Calculated properties

| crystal | symmetry | system | theory | remark | result | lab value |
|---|---|---|---|---|---|---|
| delafossite AgAlO2 | R-3m | Ta substituting for Ag, 1 in 7 | HSE06 | doubtful | calculated max. energy gap near EF 1.003 eV | undoped AgAlO2 (R-3m): optical gap 3.6 eV (powder, diffuse reflectance) |
| 6H-SiC | P63mc | - | vdW-DF2 | - | calculated max. energy gap near EF 2.547 eV; calculated gap between the highest occupied and lowest unoccupied levels 2.547 eV | band gap 3.05 eV (6H) |
| scheelite-type BaMoO4 | I4_1/a | Fe atom occupying a Mo lattice site, 1 of 4 replaced | GW (G₀W₀@r2SCAN) | - | calculated max. energy gap near EF 4.063 eV; calculated gap between the highest occupied and lowest unoccupied levels 4.063 eV | undoped BaMoO4 (scheelite, I41/a): optical gap 4.47 eV (powder, ball-milled 30 min at 850 rpm, crystallite size 27 nm, UV-Vis absorption) |
| hexagonal WO3 | P6/mmm | Pt atom occupying a W lattice site, dopant: Pt, 11.1% | CAM-B3LYP | doubtful: the run may have ended in a false, metastable or unconverged electronic or spin state | calculated max. energy gap near EF 0.845 eV; calculated gap between the highest occupied and lowest unoccupied levels 0.000 eV; largest local spin magnetic moment μ_spin 0.593 Bohr magnetons | WO3 (hexagonal, P6/mmm): optical gap 3.17 eV (nanostructure, hydrothermal nanosheet film grown with 20% ethanol, UV-Vis Tauc plot) |
| Cd4SeTe3 | Pc | neutral vacant Cd site (site 1 of 4), supercell of 32 atoms | PBEsol | - | calculated max. energy gap near EF 0.671 eV; calculated gap between the highest occupied and lowest unoccupied levels 0.000 eV | - |
| Cs4Cl3Br | Pm-3m | neutral vacant Cl site, supercell of 32 atoms | DSH | - | calculated max. energy gap near EF 5.405 eV; calculated gap between the highest occupied and lowest unoccupied levels 1.959 eV; M_tot per cell 1 Bohr magnetons; largest local spin magnetic moment μ_spin 0.020 Bohr magnetons | - |
| MgFe2O4 | P2/m | Sn atom occupying a Fe lattice site, 1 of 8 replaced | HSE06 | - | calculated max. energy gap near EF 1.328 eV; calculated gap between the highest occupied and lowest unoccupied levels 0.801 eV; M_tot per cell 4 Bohr magnetons; largest local spin magnetic moment μ_spin 3.865 Bohr magnetons | - |
| ZnIn2MnO6 | R3 | Pb substituting for In (site 1 of 2), 1 in 8 | evGW@r2SCAN | doubtful | calculated max. energy gap near EF 1.541 eV | - |
| open-framework Si (Si24) | Cmcm | - | HISS | - | calculated max. energy gap near EF 1.277 eV; calculated gap between the highest occupied and lowest unoccupied levels 1.277 eV | band gap 1.29 eV (powder, optical absorption edge) |
| Y3CuSiS7 | P6_3 | Se atom occupying a S lattice site (site 1 of 3), 1 of 28 replaced | HSE06 | - | calculated max. energy gap near EF 2.778 eV; calculated gap between the highest occupied and lowest unoccupied levels 2.778 eV | - |
| Ta2O5 | Pmmn | - | DD-RSH-CAM | - | calculated max. energy gap near EF 4.995 eV; calculated gap between the highest occupied and lowest unoccupied levels 4.995 eV | Ta2O5 (phase not stated): band gap 3.9 eV |
| CsAg3Se2 | C2/m | Cd atom occupying an Ag lattice site (next to 6 Ag and 3 Se), 1 of 18 replaced | HSE06 | - | calculated max. energy gap near EF 0.750 eV; calculated gap between the highest occupied and lowest unoccupied levels 0.000 eV | - |
| orthorhombic InS | - | - | PBEsol | - | calculated max. energy gap near EF 0.787 eV; calculated gap between the highest occupied and lowest unoccupied levels 0.787 eV | band gap 2.07 eV (β, orthorhombic, indirect) |
| HfMo2O8 | - | free-standing 2D crystal | r2SCAN | - | calculated max. energy gap near EF 3.851 eV; calculated gap between the highest occupied and lowest unoccupied levels 3.851 eV | - |
| MnPt3O8 | - | Cr atom occupying a Pt lattice site in a sheet, 1 of 9 replaced | PBEsol | - | calculated max. energy gap near EF 0.541 eV; calculated gap between the highest occupied and lowest unoccupied levels 0.283 eV | - |
| PbHfO3 | Ima2 | neutral vacant Pb site, supercell of 30 atoms | r2SCAN+rVV10 | - | calculated max. energy gap near EF 1.774 eV; calculated gap between the highest occupied and lowest unoccupied levels 1.282 eV | undoped PbHfO3 (perovskite, Pbam): band gap 3.4 eV (optical measurement) |
| karrooite (MgTi2O5) | Cmcm | V substituting for Mg, 1 in 6 | HSE06 | doubtful: the moment doesn't fit the electron count, so bands are partly filled on this k-mesh | calculated max. energy gap near EF 2.582 eV; calculated gap between the highest occupied and lowest unoccupied levels 0.000 eV; M_tot per cell 2 Bohr magnetons; largest local spin magnetic moment μ_spin 1.835 Bohr magnetons | undoped MgTi2O5 (Cmcm): band gap 3.6 eV (298 K) |
| ScAs3S6 | P2_1/m | - | DD-r2SCANH | - | calculated max. energy gap near EF 1.262 eV; calculated gap between the highest occupied and lowest unoccupied levels 1.262 eV | - |
| CuSeO4 | P-1 | F atom occupying an O lattice site (site 2 of 4), 1 of 24 replaced | r2SCAN-L | - | calculated max. energy gap near EF 1.210 eV; calculated gap between the highest occupied and lowest unoccupied levels 0.665 eV | - |
| monoclinic Gd2O3 | C2/m | Eu atom occupying a Gd lattice site (site 2 of 3), 1 of 12 replaced | PBE0 | doubtful | calculated max. energy gap near EF 4.180 eV | Gd2O3 (C2/m): optical gap 5.1 eV (roughly, at an unstated temperature, by electron energy-loss spectroscopy, on a thinned polycrystal) |
| monoclinic LaTaO4 | P2_1/c | - | HLE16 | - | calculated max. energy gap near EF 2.304 eV; calculated gap between the highest occupied and lowest unoccupied levels 2.304 eV | - |
| double perovskite Ba2MgTeO6 | - | - | HISS | - | calculated max. energy gap near EF 5.443 eV; calculated gap between the highest occupied and lowest unoccupied levels 5.443 eV | - |
| La2NbO5 | I4/m | neutral La-on-Nb antisite, 32-atom cell | r2SCAN | - | calculated max. energy gap near EF 2.061 eV; calculated gap between the highest occupied and lowest unoccupied levels 2.061 eV | - |
| Mg2SiO4 | Cmc21 | Y substituting for Mg (4-fold site), 1 in 12 | HSE06 | - | calculated max. energy gap near EF 6.068 eV; calculated gap between the highest occupied and lowest unoccupied levels 0.000 eV | undoped Mg2SiO4 (forsterite, Pnma): band gap 8.8 eV |